Task: estimate the HSE06 result for chalcopyrite cadmium germanium phosphide (I-42d).
Answer: lattice thermal conductivity along a at 300 K by the Boltzmann equation in HSE06 15.50 W/(m K), lattice thermal conductivity along b at 300 K by the Boltzmann equation in HSE06 15.50 W/(m K), lattice thermal conductivity along c at 300 K by the Boltzmann equation in HSE06 15.55 W/(m K), free path beyond which half of the heat is carried at 300 K by the Boltzmann equation in HSE06 395.8 nm, mean lattice thermal conductivity with one isotope of each element at 300 K by the Boltzmann equation in HSE06 16.08 W/(m K) and share of the heat-carrying phonons' scattering that is by four-phonon collisions at 300 K by the Boltzmann equation in HSE06 10.8 %
Experimentally, CdGeP2 (I-42d) has a thermal conductivity of 11 W/(m K) (300 K) and a thermal conductivity of 11 W/(m K) (298 K).

Task: estimate the r2SCAN+rVV10 result for PbLa2Te4(100) (C2/m) (remark: may be polar).
Answer: surface energy 0.5 J/m2

Task: estimate the r²SCAN result for Sc2RuIr (Fm-3m).
Answer: volume 16 Å³/atom

Task: estimate the r²SCAN result for Cu2CdGeSe2S2 (Pmn2_1).
Answer: shear modulus 26 GPa and Young's modulus 70 GPa

Task: estimate the r²SCAN result for FeAlO3 (R-3).
Answer: shear modulus 112 GPa and Young's modulus 288 GPa

Q: What does r²SCAN give for LaMgCu2 (P63/mmc)?
A: The ratio of the second-greatest to the greatest of the three principal plasma energies is 1, the share of sunlight that a flat surface absorbs is 38 %, the transmittance of daylight through a film 10 nm thick is 34 %, the plasmonic quality −ε1/ε2 at 633 nm is 0.54, the reflectance at 633 nm is 65 % and the contrast of the reflectance between polarisations at 633 nm is 8 points.

Q: What does r2SCANh, of the electrons alone, at long wavelengths give for Ti3Sn2O10 (Cmm2)?
A: The birefringence is 0.175 and the refractive index is 2.278.

Q: What does HSE06 give for Pb4RhSb3O13 (R3m)?
A: The computed least direct gap is 1.38 eV and the computed band gap with spin-orbit coupling is 1.20 eV.

Q: What does HSE06 give for ScInS3 (Fddd) (temperature: 300)?
A: The lattice thermal conductivity along c at 300 K by the Boltzmann equation in HSE06 is 1.27 W/(m K).

Q: What does r²SCAN give for Pd2CrSe4 (C2/m)?
A: The energy of formation is -0.4 eV/atom.

Task: estimate the r²SCAN result for BaHg(211) (Pm-3m).
Answer: surface energy 0.5 J/m2

Q: What does r²SCAN give for Zr3NbC4 (Pm-3m)?
A: The bulk modulus is 250 GPa.

Q: What does r²SCAN give for Ba8Ca3Nb5O24 (I4/mmm)?
A: The volume is 15 Å³/atom.

Q: What does r²SCAN give for Li5MgIn2 (R-3m)?
A: The shear modulus is 22 GPa and the Young's modulus is 52 GPa.

Q: What does r²SCAN give for Mg2Si2SbP3 (C2)?
A: The lattice thermal conductivity in its best direction at 300 K by the Boltzmann equation in r2SCAN is 14.59 W/(m K).

Task: estimate the r²SCAN result for SrIr2GaSi(100) (P4/nmm).
Answer: work function 3.7 eV

Q: What does r2SCAN+U give for cuprorivaite (calcium copper silicate)?
A: The volume is 13 Å³/atom.
In the lab, it shows a volume of 12.60 Å³/atom (diffraction).

Q: What does r²SCAN give for Ce3Pt3Bi4 (I-43d) (remark: the magnetic order is undecided)?
A: The net moment is 0.1 μB/atom.

Task: estimate the the Boltzmann equation for a metal (on r2SCAN's electron-phonon coupling, with PBEsol's spin-orbit correction) result for Pt4Au5 (I4/mmm).
Answer: mean free path of electrons at 300 K 15.9 nm, phonon-limited resistivity at 300 K 7.73 μΩ cm, resistivity at 300 K of a square wire 8 nm wide in r2SCAN, with any correction for spin-orbit coupling 21.2 μΩ cm, Drude lifetime of the electrons at 300 K in r2SCAN, with any correction for spin-orbit coupling 24.0 fs, ratio of the highest to the lowest resistivity by direction in r2SCAN, with any correction for spin-orbit coupling 1.14 and phonon-limited resistivity at 300 K along the best direction in r2SCAN, with any correction for spin-orbit coupling 7.12 μΩ cm

Q: What does r²SCAN give for Th3Ni3Sn4 (I-43d)?
A: The energy of formation is -0.6 eV/atom.

Q: What does r²SCAN give for AlGe (F-43m)?
A: The volume is 24 Å³/atom.

Q: What does r2SCAN+rVV10 give for the (110) surface of Li2Tl2GeTe4 (Ibam)?
A: The surface energy is 0.3 J/m2.

Q: What does r²SCAN give for Au5Sn4Sb (R-3m)?
A: The shear modulus is 14 GPa and the Young's modulus is 40 GPa.

Task: estimate the r2SCAN's bands fitted to HSE06's (with spin-orbit coupling) result for spinel ZnSc2Se4.
Answer: band gap of the bands used, in HSE06 with spin-orbit coupling 0.83 eV

Q: What does r²SCAN give for B20 rhenium monosilicide(211)?
A: The surface energy is 2.7 J/m2.

Task: estimate the r²SCAN result for the (100) facet of lutetium arsenate (LuAsO4) (I4_1/amd).
Answer: surface energy 0.7 J/m2

Q: What does r2SCAN+U give for BaTm2NiO5(110) (Immm) (remark: 4f levels left out)?
A: The ionization energy is 3.8 eV.

Q: What does r²SCAN give for Hf3Al2 (P4_2/mnm)?
A: The bulk modulus is 122 GPa.

Task: estimate the the study of doping limits (r2SCAN+rVV10, against HSE06's band edges) result for ditellurium pentoxide (Te2O5) (P2_1).
Answer: p-type doping limit above the valence-band top 0.92 eV and n-type doping limit below the conduction-band bottom 0.07 eV

Q: What does r²SCAN give for Hf5Cu3 (P4/mmm)?
A: The shear modulus is 55 GPa and the Young's modulus is 145 GPa.

Task: estimate the r²SCAN result for Sc5Si2Te2 (Cmcm).
Answer: mean linear thermal expansion at 300 K in the full quasi-harmonic approximation by r2SCAN 14.4 10⁻⁶/K, share of the positive part of the expansion at 300 K that modes with a negative Grüneisen parameter cancel, by r2SCAN 0.00 % and mismatch between 21 × 10⁻⁶/K and the mean linear thermal expansion at 300 K by r2SCAN 7.8 10⁻⁶/K

Task: estimate the r2SCAN+rVV10 result for TiO(SO4) (C2/c).
Answer: density 3.22 g/cm³, energy above competing phases -37 meV/atom and cohesive energy 5.45 eV/atom
Experiment gives TiO(SO4) (orthorhombic, Pmn21) a density of 2.96 g/cm³.